Calculated properties

Compound & Symmetry & Case & Functional & Remark & Result & expt. \\
\hline
GeS & - & sheet, +0.75% uniaxial strain along a shortest lattice vector & SevenNet-0 (machine-learned potential) & - & lowest optical phonon at the zone centre (negative if imaginary) 59.19 cm⁻¹ & - \\
hexagonal K3Br2I & No. 187 & - & SevenNet-0 (machine-learned potential) & - & lowest optical phonon at the zone centre (negative if imaginary) 34.19 cm⁻¹ & - \\
orthorhombic ordered Sc0.75Ga0.25N & No. 65 & - & PET-OMat-S (machine-learned potential) & - & energy of formation -1.45 eV per atom & - \\
tetragonal TaGa3 & No. 139 & - & DFT (r2SCAN) & - & density of states within about 0.2 eV of the Fermi level 0.149 states/eV per atom & - \\
GaAlO3 & P21 & - & HSE06@PBE & - & theoretical smallest direct gap 5.176 eV & GaAlO3 (alloy, R-3c): band gap 6.45 eV (film, XPS energy-loss onset) \\
orthorhombic Mn2Fe2PtNi3 & No. 38 & +1% uniaxial strain along [100], other dimensions held & DFT-PBEsol & - & net moment 1.76 μB per atom & - \\
ordered PtZr0.5Ti0.5S4 & - & 2D slab & HSEsol & - & electron affinity 5.16 eV & - \\
tetragonal PbGe4Se2Te3 & No. 107 & - & DFT-PBE & - & volume 28.5 Å³ per atom & - \\
monoclinic GeSiN2O & No. 9 & -2% uniaxial strain along [010] & HSE06@PBE & - & theoretical smallest direct gap 5.474 eV & - \\
cubic NbZn2 & No. 227 & - & optB88-vdW & - & theoretical band gap 0.00 eV & - \\
tetragonal TlGaBi2 & No. 123 & - & DFT-PBEsol & - & lattice constant a 3.650 Å; lattice constant c 8.116 Å; density 10.63 g/cm³; mean distance to the nearest neighbour 3.203 Å & - \\
ordered HfS0.25Se0.25Te1.5 & - & 2D slab & DFT (LDA) & - & density of states within about 0.2 eV of the Fermi level 0.216 states/eV per atom & - \\
orthorhombic ScTa & No. 59 & - & DFT-PBE & - & theoretical band gap 0.00 eV & - \\
AgGaAsCl & I212121 & - & hybrid DFT (HSE06) & - & theoretical band gap 1.29 eV & - \\
Ni2AlAs & Pmn21 & - & DFT (LDA) & - & volume 12.6 Å³ per atom & - \\
trigonal ordered Si0.5Ge0.5 & No. 156 & +1% biaxial strain in the (10-10) plane & GFN1-xTB (tight binding) & - & volume 23.3 Å³ per atom & - \\
hexagonal SnMoS4 & No. 187 & - & rVV10 & - & lattice constant a 3.436 Å; lattice constant c 12.17 Å; density 4.577 g/cm³; mean distance to the nearest neighbour 2.541 Å & - \\
La2AlLuO6 & Pm & +0.8% biaxial strain in the (001) plane & DFT-PBE & - & energy relative to the unstrained cell 0.672 meV/atom; mean in-plane stress, positive in tension 0.733 GPa & - \\
CuScF4 & R-3m & - & SevenNet-0 (machine-learned potential) & without LO-TO splitting & top optical phonon 428 cm⁻¹ & - \\
tetragonal Li2FeNiO4 & No. 119 & -0.8% biaxial strain in the (110) plane & vdW-DF-cx & - & net moment 0.41 μB per atom & - \\
tetragonal ordered CsCl0.5Br0.5 & No. 123 & +3% biaxial strain in the (001) plane & GW (G0W0@PBEsol) & - & theoretical band gap 6.88 eV & - \\
monoclinic Cs2FeGaS4 & No. 5 & -3% biaxial strain in the (001) plane & WC & - & net moment 0.00 μB per atom & - \\
orthorhombic TiNbGe2 & No. 65 & at 2.5 GPa & DFT (r2SCAN) & - & theoretical band gap 0.00 eV & - \\
B2 TiRu & No. 221 & -1.2% uniaxial strain along [110] & PET-OMat-S (machine-learned potential) & - & energy relative to the unstrained cell 1.701 meV/atom; uniaxial stress, positive in tension -3.114 GPa & - \\
cubic RuFe & No. 221 & - & DFT-PBEsol & - & density of states within about 0.2 eV of the Fermi level 1.259 states/eV per atom; mean Fermi velocity 4.099 10⁵ m/s; spin polarisation near the Fermi level -24.34 %; largest spin moment on one atom 2.361 μB; energy relative to the Cmmm structure -92.39 meV/atom & - \\
phoenicochroite (CrPb2O5) & - & +0.8% uniaxial strain along [100] & DFT (r2SCAN) & - & static permittivity 26.2 & - \\
Pt8SiGe3 & P-6m2 & - & SevenNet-l3i5 (machine-learned potential) & doubtful: it relaxed to a cell whose proportions differ from the given one's by over 8%; without LO-TO splitting & top optical phonon 297 cm⁻¹ & - \\
SnGeSSe3 & P3m1 & -1% uniaxial strain along [1-100] & hybrid DFT (HSE06) & - & theoretical smallest direct gap 1.137 eV & - \\
orthorhombic CrW & No. 65 & - & DFT (LDA) & - & volume 13.3 Å³ per atom & - \\
trigonal Ba3ZrSn2O9 & No. 164 & - & rigid-ion Morse (force field) & - & elastic constant C44 96.71 GPa & - \\
W3MoSi8 & C2/m & +3% biaxial strain in the (001) plane & MACE-MPA-0 (machine-learned potential) & - & energy relative to the unstrained cell 42.46 meV/atom; mean in-plane stress, positive in tension 15.85 GPa & - \\
monoclinic ordered Hf0.5Ti0.5O2 & No. 11 & - & MACE-MPA-0 (machine-learned potential) & - & volume 11.9 Å³ per atom & - \\